TaGe2 in P3212, neutral Ge vacancy, 27-atom cell, Ge-rich | PET-MAD-S 1.6 (machine-learned potential) | energy of formation: 0.8 eV
ordered Ga₀.₅Al₀.₅Sb in R3m, #160, neutral Ga antisite on the Sb site (next to 3 Al and 1 Ga), 28-atom cell, from the pure elements | rev-vdW-DF2 (remark: doubtful: it includes the strain energy of another functional's geometry) | energy of formation: 1.6 eV
TaRuN in P4/nmm, (100) surface, 6.0 Å film | PBE | electronic density of states near the Fermi level (within about 0.2 eV): 0.761 states/eV per atom
Co1 Ir1 Ni1 Si6 in Imm2, #44 | PBEsol | electronic density of states near the Fermi level (within about 0.2 eV): 0.262 states/eV per atom
1T-SnSe2 in P-3m1, sheet, 3 layers | LDA | direction-averaged hole mass mh (harmonic mean): 1.208 m₀
ordered Mg₀.₂₅Zn₀.₇₅O(0 1 0) in Amm2, #38, 7.9 Å film | SevenNet-0 (machine-learned potential) | γ_surf: 2.4 J m-2
Cs2 Ni3 Se4(1 1 0) in Fmmm, #69, 5.4 Å film | PBEsol+U (remark: doubtful: it includes the strain energy of another functional's geometry) | γ_surf: 0.6 J m-2
Fe1 Mn1 Ni1(112̄0) in P3m1, #156, 6.1 Å film | PBEsol (remark: doubtful) | nearest-neighbor distance averaged over all atoms: 2.287 Å | slab thickness d between the centres of the outermost atoms: 4.723 Å | minimum distance between any two atoms: 2.238 Å
bcc elemental iron in Im3̄m, #229 | SevenNet-l3i5 (machine-learned potential) | volume per atom: 11 Å^3/atom; vs experiment: volume 11.76 Å³/atom (298 K, diffraction)
Ag1 Br2 Cu1 in R3m, #160, substitutional Hg impurity at the Ag site, 1 in 7 | PBE+D4 (remark: doubtful: it includes the strain energy of another functional's geometry) | ΔE_sub: 0.2 eV
KRbSeBr6 in I-4m2 | PET-OMat-S (machine-learned potential) | volume per atom: 35 Å^3/atom
Li2NbBiO6 in R-3, (11-20) surface, 7.8 Å film | HSE06@PBE | computed smallest direct gap: 2.555 eV
PdIn in Pm-3m | PBEsol | lattice constant a: 3.244 Å | volumetric mass density: 10.76 g/cm^3 | nearest-neighbor distance averaged over all atoms: 2.809 Å | minimum distance between any two atoms: 2.809 Å; vs experiment: a = 3.25 Å (B2)
GeSi2C2Sn in P3m1, neutral Ge vacancy, 24-atom cell | optB88-vdW | electronic density of states near the Fermi level (within about 0.4 eV): 0.208 states/eV per atom
Ge2 Si2 Ti1 Zr1(1 1 0) in F222, #22, 4.4 Å film | PBE | electronic density of states near the Fermi level (within about 0.2 eV): 0.527 states/eV per atom
Ti2Ni2SnSi in Pmn21 | PET-OMat-S (machine-learned potential) | bulk modulus B0: 138 GPa